{"formula": "monoclinic Au3 Pd4 Ti1", "sg": "C2/m", "xc": "DFT (r2SCAN)", "a-axis length [angstrom]": 5.709, "b-axis length [angstrom]": 5.710, "lattice parameter c [angstrom]": 8.281}
{"formula": "tetragonal Sc1 Se4 Y4", "sg": "I4/m", "case": "lanthanum-for-yttrium substitution, 1 in 16", "xc": "DFT (r2SCAN)", "a-axis length [angstrom]": 8.856, "lattice parameter c [angstrom]": 5.741, "average bond length at the dopant site (5 nearest neighbors) [angstrom]": 2.965, "volume change per atom [%]": 1.031}
{"formula": "rhombohedral Ag1 F6 K1", "sg": "R3̄m", "case": "gold-for-silver substitution, 1 in 4", "xc": "DFT (r2SCAN)", "a-axis length [angstrom]": 7.548, "lattice parameter c [angstrom]": 7.159, "average bond length at the dopant site (6 nearest neighbors) [angstrom]": 1.919, "volume change per atom [%]": 0.503}
{"formula": "orthorhombic As1 Ca2 Mg1 Sb1", "sg": "Cmc2₁", "xc": "hybrid DFT (HSE06)", "a-axis length [angstrom]": 4.412, "b-axis length [angstrom]": 16.55, "lattice parameter c [angstrom]": 7.680, "mass per unit volume [g/cm^3]": 3.568, "mean nearest-neighbour (NN) spacing [angstrom]": 2.821, "mean Sb–neighbor distance (8 nearest neighbors) [angstrom]": 3.160}
{"formula": "orthorhombic strontium digermanide", "xc": "hybrid DFT (HSE06)", "a-axis length [angstrom]": 8.804, "b-axis length [angstrom]": 6.595, "lattice parameter c [angstrom]": 11.23, "measured": "a = 8.74, c = 11.24 Å (on the paper's own axes)"}
{"formula": "tetragonal ZrGeO₄ (zirconium germanate)", "sg": "I4₁/a", "case": "copper-for-germanium substitution, 1 in 4", "xc": "DFT (r2SCAN)", "a-axis length [angstrom]": 4.894, "lattice parameter c [angstrom]": 10.52, "average bond length at the dopant site (4 nearest neighbors) [angstrom]": 1.863, "volume change per atom [%]": 0.098}
{"formula": "ZrTiSe4", "sg": "P2/m", "case": "W substituting for Ti, 1 in 4", "xc": "r2SCAN+rVV10", "a-axis length [angstrom]": 6.135, "b-axis length [angstrom]": 3.635, "lattice parameter c [angstrom]": 6.313, "average bond length at the dopant site (6 nearest neighbors) [angstrom]": 2.563, "volume change per atom [%]": -1.565}
{"formula": "tetragonal Ge5 La8 Te1", "sg": "I4̄", "xc": "DFT (r2SCAN)", "a-axis length [angstrom]": 9.446, "lattice parameter c [angstrom]": 9.381}
{"formula": "θ-TaN", "sg": "P-6m2", "case": "K substituting for Ta, 1 in 18", "xc": "DFT (r2SCAN)", "a-axis length [angstrom]": 2.961, "lattice parameter c [angstrom]": 2.884, "average bond length at the dopant site (6 nearest neighbors) [angstrom]": 2.397, "volume change per atom [%]": 1.661}
{"formula": "tetragonal Ge2 Mg3", "sg": "P4₃2₁2", "case": "indium-for-germanium substitution, 1 in 16", "xc": "DFT (PBEsol)", "a-axis length [angstrom]": 5.338, "lattice parameter c [angstrom]": 13.94, "average bond length at the dopant site (10 nearest neighbors) [angstrom]": 2.986, "volume change per atom [%]": 1.242}
{"formula": "orthorhombic Fe2 Mn2 Pd3", "sg": "Imm2", "xc": "DFT (PBEsol)", "remark": "doubtful", "a-axis length [angstrom]": 2.640, "b-axis length [angstrom]": 3.549, "lattice parameter c [angstrom]": 18.94, "mass per unit volume [g/cm^3]": 10.12, "mean nearest-neighbour (NN) spacing [angstrom]": 2.493, "mean Pd–neighbor distance (11 nearest neighbors) [angstrom]": 2.665}
{"formula": "trigonal Mo2 S8 Sn1 W1", "sg": "P3m1", "xc": "rVV10", "a-axis length [angstrom]": 3.324, "lattice parameter c [angstrom]": 24.64}
{"formula": "Cd2InSbO6", "sg": "R3", "xc": "DFT (r2SCAN)", "a-axis length [angstrom]": 5.561, "lattice parameter c [angstrom]": 14.10}
{"formula": "monoclinic Ag1 Cu2 O4", "sg": "C2/c", "case": "platinum-for-copper substitution, 1 in 8", "xc": "DFT (r2SCAN)", "a-axis length [angstrom]": 7.735, "b-axis length [angstrom]": 10.18, "lattice parameter c [angstrom]": 5.510, "average bond length at the dopant site (4 nearest neighbors) [angstrom]": 1.945, "volume change per atom [%]": 1.777}
{"formula": "rhombohedral ordered Ba₀.₈Sr₀.₂Te", "sg": "R3̄m", "case": "arsenic-for-tellurium substitution (site 2 of 3), 1 in 20", "xc": "DFT (r2SCAN)", "a-axis length [angstrom]": 4.924, "lattice parameter c [angstrom]": 60.67, "average bond length at the dopant site (6 nearest neighbors) [angstrom]": 3.450, "volume change per atom [%]": -0.605}
{"formula": "NbWIrO9", "sg": "P3", "xc": "DFT (r2SCAN)", "a-axis length [angstrom]": 5.376, "lattice parameter c [angstrom]": 6.636}
{"formula": "2H-silver aluminate", "case": "sulfur-for-oxygen substitution, 25% S", "xc": "DFT (r2SCAN)", "a-axis length [angstrom]": 3.009, "lattice parameter c [angstrom]": 13.01, "average bond length at the dopant site (4 nearest neighbors) [angstrom]": 2.308, "volume change per atom [%]": 15.92}
{"formula": "rhombohedral Eu1 Rb1 S2", "sg": "R3̄m", "case": "selenium-for-sulfur substitution, 1 in 14", "xc": "DFT (PBEsol)", "a-axis length [angstrom]": 4.141, "lattice parameter c [angstrom]": 22.61, "average bond length at the dopant site (3 nearest neighbors) [angstrom]": 2.906, "volume change per atom [%]": 0.863}
{"formula": "monoclinic Ge4 La3 Pd4", "sg": "C2/m", "case": "gallium-for-germanium substitution (5-fold site), 1 in 12", "xc": "DFT (r2SCAN)", "a-axis length [angstrom]": 6.126, "b-axis length [angstrom]": 25.24, "lattice parameter c [angstrom]": 4.240, "average bond length at the dopant site (5 nearest neighbors) [angstrom]": 2.543, "volume change per atom [%]": -0.054}
{"formula": "monoclinic Co7 Ga2 Sc3", "sg": "C2/m", "case": "iron-for-cobalt substitution (6-fold site), 1 in 21", "xc": "DFT (PBEsol)", "a-axis length [angstrom]": 8.511, "b-axis length [angstrom]": 4.914, "lattice parameter c [angstrom]": 8.079, "average bond length at the dopant site (6 nearest neighbors) [angstrom]": 2.332, "volume change per atom [%]": 0.102}
{"formula": "orthorhombic Ag3 Au13", "sg": "Amm2", "case": "copper-for-silver substitution (next to 2 Ag and 10 Au), 1 in 6", "xc": "DFT (r2SCAN)", "a-axis length [angstrom]": 8.284, "b-axis length [angstrom]": 8.216, "lattice parameter c [angstrom]": 8.156, "average bond length at the dopant site (12 nearest neighbors) [angstrom]": 2.859, "volume change per atom [%]": -0.864}
{"formula": "rhombohedral C4 N3 O1 Ti8", "sg": "R3̄m", "xc": "DFT (r2SCAN)", "a-axis length [angstrom]": 6.045, "lattice parameter c [angstrom]": 14.91}
{"formula": "BaScSi", "sg": "P4/nmm", "xc": "DFT (r2SCAN)", "a-axis length [angstrom]": 4.850, "lattice parameter c [angstrom]": 7.446}
{"formula": "orthorhombic Al2 Ga1 Ni1 Rh2 Ti3", "sg": "Amm2", "case": "niobium-for-titanium substitution (site 1 of 2), 16.7% Nb", "xc": "DFT (r2SCAN)", "a-axis length [angstrom]": 3.001, "b-axis length [angstrom]": 12.34, "lattice parameter c [angstrom]": 7.111, "average bond length at the dopant site (13 nearest neighbors) [angstrom]": 2.831, "volume change per atom [%]": 0.487}
{"formula": "CaScSn6", "sg": "P4/mmm", "case": "Ta substituting for Sc, 1 in 4", "xc": "DFT (PBEsol)", "a-axis length [angstrom]": 4.648, "lattice parameter c [angstrom]": 9.138, "average bond length at the dopant site (12 nearest neighbors) [angstrom]": 3.274, "volume change per atom [%]": 0.173}
{"formula": "sulvanite-type copper vanadium telluride", "case": "platinum-for-copper substitution, 1 in 12", "xc": "DFT (r2SCAN)", "a-axis length [angstrom]": 5.915, "average bond length at the dopant site (4 nearest neighbors) [angstrom]": 2.611, "volume change per atom [%]": 0.469}
{"formula": "monoclinic Al1 As1 Ga2 N2", "sg": "Pm", "xc": "DFT (r2SCAN)", "a-axis length [angstrom]": 5.962, "b-axis length [angstrom]": 3.437, "lattice parameter c [angstrom]": 8.431}
{"formula": "orthorhombic Co1 Ge1 Zr1", "sg": "Pnma", "xc": "DFT (r2SCAN)", "a-axis length [angstrom]": 6.541, "b-axis length [angstrom]": 3.923, "lattice parameter c [angstrom]": 7.171, "mass per unit volume [g/cm^3]": 8.041, "mean nearest-neighbour (NN) spacing [angstrom]": 2.501, "mean Zr–neighbor distance (16 nearest neighbors) [angstrom]": 3.036}
{"formula": "hexagonal Ni3 Ru7", "sg": "P6̄m2", "case": "platinum-for-ruthenium substitution (site 4 of 4), 4.76% Pt", "xc": "DFT (PBEsol)", "a-axis length [angstrom]": 2.665, "lattice parameter c [angstrom]": 20.60, "average bond length at the dopant site (12 nearest neighbors) [angstrom]": 2.672, "volume change per atom [%]": 0.482}
{"formula": "cubic CdO (cadmium oxide)", "sg": "Fm3̄m", "xc": "DFT (r2SCAN)", "a-axis length [angstrom]": 4.724, "mass per unit volume [g/cm^3]": 8.088, "mean nearest-neighbour (NN) spacing [angstrom]": 2.362, "minimum atomic pair distance r_min [angstrom]": 2.362, "measured": "a = 4.695 Å (NaCl type, slightly oxygen-deficient, about CdO0.995), density 8.192 g/cm³ (cubic)"}
{"formula": "CsAuF4", "sg": "C2/m", "xc": "DFT (r2SCAN)", "a-axis length [angstrom]": 8.551, "b-axis length [angstrom]": 12.68, "lattice parameter c [angstrom]": 5.386}
{"formula": "Al4AsSb3", "sg": "I-42m", "xc": "DFT (r2SCAN)", "a-axis length [angstrom]": 6.057, "lattice parameter c [angstrom]": 24.15}